First-principles data

LaPt2PdSi2 (space group C2/m); optB88-vdW; density of states within about 0.4 eV of the Fermi energy: 0.499 states/eV per atom
tetragonal BaIr₂GaSn (space group No. 129), neutral point defect Ir_Sn, 30-atom cell; DFT-PBEsol; density of states within about 0.4 eV of the Fermi energy: 0.545 states/eV per atom
tetragonal Cs₂NiCl₅ (space group No. 107), neutral point defect Va_Cl (site 2 of 2), 32-atom cell; DFT (r2SCAN); cell spin magnetic moment: 5 μ_B; maximum spin magnetic moment on a single atom: 1.588 μ_B
HfZr₂C₃, film, in (10-10) orientation,, about 11 Å thick ({211} on the underlying cubic axes), with Si for the outermost C; DFT (r2SCAN); density of states within about 0.2 eV of the Fermi energy: 0.351 states/eV per atom
GeO2 (space group Pnma), (100) surface, 9.7 Å film; PBEsol+D3; calculated smallest direct gap: 2.730 eV; vs experimental value: bulk GeO2 (rutile, P42/mnm): band gap = 4.6 eV (single crystal, spectroscopic ellipsometry)
Ga2Te5 (space group I4/m), Cl substituting for Ga, 1 in 8; DFT-PBEsol; lattice constant a: 7.852 angstrom; lattice constant c: 6.908 angstrom; average nearest-neighbor distance at the 4-coordinate dopant site: 3.094 angstrom; relative change in mean atomic volume: 0.768 %
rhombohedral Sc₄PdNi₂Zn (space group No. 166); hybrid DFT (HSE06); calculated bandgap energy: 0.0 eV
monoclinic Sr₃Ag₈Sn (space group No. 8), neutral point defect Arᵢ, 36-atom cell, from the pure elements; PET-MAD-S 1.6 (machine-learned potential); formation energy E_f: 3.4 eV
tetragonal Ti₆CoCu (space group No. 139); DFT (LDA); density of states within about 0.2 eV of the Fermi energy: 1.034 states/eV per atom
cubic TiAu₂Al (space group No. 225), (110) slab, 6.8 Å film; DFT-PBEsol; WF: 4.5 eV
tetragonal HfGeTe (space group No. 129), (100) slab, 9.6 Å film; DFT-PBEsol; specific surface energy: 1.3 J/m2
trigonal Ga₃NPSb (space group No. 156), (11-20) slab, 5.6 Å film; DFT (r2SCAN); mean nearest-neighbour distance: 2.184 angstrom; slab thickness d between the centres of the outermost atoms: 4.959 angstrom; shortest nearest-neighbor distance: 1.873 angstrom
cubic VCrIrSi (space group No. 216), (110) slab, 8.2 Å film; PET-OMat-S (machine-learned potential); specific surface energy: 2.1 J/m2
tetragonal TiVAl₂ (space group No. 123); r2SCAN+rVV10; ΔHf: -0.4 eV per atom
orthorhombic Hf₄Zr₂C₃N₃ (space group No. 25), neutral point defect Va_Hf (site 3 of 4), 24-atom cell, from the pure elements; DFT (r2SCAN); formation energy E_f: 6.2 eV
rhombohedral CaMgP₂Se₆ (space group No. 146), nanosheet, 4 layers; DFT (LDA); E_vac − E_CBM: 4.3 eV
hexagonal LaPdAs (space group No. 194), (11-20) slab, 4.4 Å film; hybrid DFT (HSE06) (remark: doubtful: this k-mesh is coarse for a metal); E_vac − E_CBM: 3.1 eV
trigonal Ni₂AgIn₂ (space group No. 164), (10-10) slab, 11.2 Å film; DFT-PBEsol; density of states within about 0.2 eV of the Fermi energy: 0.589 states/eV per atom
tetragonal Ca₃CuN₂O (space group No. 123), (110) slab, 7.4 Å film; DFT (r2SCAN); WF: 3.3 eV
monoclinic Ti₃In₂Se₆ (space group No. 12), (010) slab, 10.6 Å film; hybrid DFT (HSE06); calculated bandgap energy: 0.0 eV
orthorhombic ZrVCo (space group No. 74); DFT (r2SCAN); average volume per atom: 15 A^3/atom
tetragonal Mg₂LaPd₂ (space group No. 139), (100) slab, 6.2 Å film; optB88-vdW (remark: doubtful: it includes the strain energy of another functional's geometry); specific surface energy: 1.1 J/m2
tetragonal ScHfCoZn (space group No. 99), (110) slab, 4.5 Å film; hybrid DFT (HSE06); net magnetization: 0.0 Bohr magnetons per atom
monoclinic YSc₂Hf₃N₆ (space group No. 12), (010) slab, 9.6 Å film; PET-MAD-S 1.6 (machine-learned potential); specific surface energy: 3.1 J/m2